Calculated properties

Ba<sub>2</sub>SnTiO<sub>6</sub> (P4/mmm), -0.5% biaxial strain in the (110) plane by CHGNet 0.3.0 (machine-learned potential) => volume 13.8 Å³/atom
CeN (Fm-3m) by DFT-PBE => volume 16.1 Å³/atom [experimental value: volume 15.73 Å³/atom (diffraction)]